As measured, CuAl (C2/m) has a volume of 14.03 Å³/atom (diffraction). Within rVV10, CuAl (Cmme) is found to have a volume of 13.8 Å³/atom.

InAlGa2Sb4 (I-4) was studied in PET-OMAD-S+D3(BJ) (machine-learned potential), where its volume equals 29.0 Å³/atom.

Sn3Ge2Si7 (Cm) was studied in PBEsol, where its volume equals 23.5 Å³/atom.

Within r²SCAN, elpasolite K2NaCuF6 is found to have a volume of 13.7 Å³/atom.

Ba2ZrSnO6 (Fm-3m) was studied in HISS+SOC, where its volume equals 14.2 Å³/atom.

Experimentally, ScCuS2 (P3m1) has a volume of 18.40 Å³/atom (diffraction). Within PBEsol, ScCuS2 (R3m) is found to have a volume of 17.9 Å³/atom.

Al2ZrN2 (R-3m) was studied in r2SCAN+D3(BJ), where its volume equals 11.5 Å³/atom.

Mn2CoNi (I-4m2) was studied in MEAM (force field), where its volume equals 11.6 Å³/atom.

NiIn2 (Fm-3m) (+2% (001) biaxial strain) was studied in HSE06, where its volume equals 20.1 Å³/atom.

BaSb (P-62m) was studied in r²SCAN, where its volume equals 43.7 Å³/atom.

In experiments on TiRh3 (Pm-3m), the volume is 13.96 Å³/atom (diffraction). L12 TiRh3 was studied in PET-OMAD-S (machine-learned potential), where its volume equals 13.7 Å³/atom.

Ti3AlC (Pm-3m) (+1.2% (001) biaxial strain) was studied in PET-MAD-S 1.6 (machine-learned potential), where its volume equals 14.7 Å³/atom.

In the lab, unstrained Al (Fm-3m) shows a volume of 16.41 Å³/atom (diffraction). hcp Al (P63/mmc) (-1.6% uniaxial strain along [0001]) was studied in HISS, where its volume equals 16.1 Å³/atom.

Within PET-OMat-S (machine-learned potential), Mg2PtAuGa (C2/c) is found to have a volume of 18.6 Å³/atom.

Experiment gives NiSi2 (Fm-3m) a volume of 13.17 Å³/atom (diffraction). NiSi2 (nickel disilicide) (Fm-3m) was studied in HSE06, where its volume equals 13.0 Å³/atom.

BaTiP2S8 (P-3) (+3% (0001) biaxial strain) was studied in vdW-DF-C09, where its volume equals 21.8 Å³/atom.

CaBi2HfO6 (R3) (-2.4% (0001) biaxial strain) was studied in MACE-MPA-0 (machine-learned potential), where its volume equals 15.0 Å³/atom.

GeSiC2 (R3m) (at 15 GPa) was studied in PBEsol, where its volume equals 10.8 Å³/atom.

SrBi2ZrO6 (R3) was studied in AM05, where its volume equals 15.7 Å³/atom.

In the lab, Sc2O3 (Ia-3) shows a volume of 11.89 Å³/atom (296 K, diffraction). Within HSE06, Sc2O3 (scandium oxide) (C2/m) is found to have a volume of 12.0 Å³/atom.

Co4P4SeS3 (R3) was studied in MACE-MPA-0+D3(BJ) (machine-learned potential), where its volume equals 13.4 Å³/atom.

Within LDA, Ir4GeSi (P4/mmm) is found to have a volume of 15.0 Å³/atom.

SrIn2I4 (C2/m) (at 2 gigapascals) was studied in PET-OMat-S+D3(BJ) (machine-learned potential) (remark: doubtful: it relaxed to a cell whose proportions differ from the given one's by over 8%), where its volume equals 36.3 Å³/atom.

Within vdW-DF3-opt1, CuHg2InTe4 (Cm) is found to have a volume of 32.5 Å³/atom.

Rb2SrSe2O8 (R-3m) was studied in HSE06, where its volume equals 16.6 Å³/atom.

InGa3BNP4 (Cm) was studied in r²SCAN, where its volume equals 17.4 Å³/atom.

Within HISS+SOC, Ca2GaSi3 (Pmm2) is found to have a volume of 20.8 Å³/atom.

Within PET-OMat-S (machine-learned potential), Li3Cr2MoO6 (C2/m) is found to have a volume of 9.8 Å³/atom.

Within SG4, Ti4WV3C4 (R3m) is found to have a volume of 11.9 Å³/atom.

Within HSE06, GaAlB2N4 (Pm) (-3% (010) biaxial strain) is found to have a volume of 7.8 Å³/atom.

Within r²SCAN, Ga3AlP2N2 (Amm2) is found to have a volume of 15.3 Å³/atom.

Within SCAN+rVV10, SeP2O6F2 (P-3) is found to have a volume of 12.7 Å³/atom.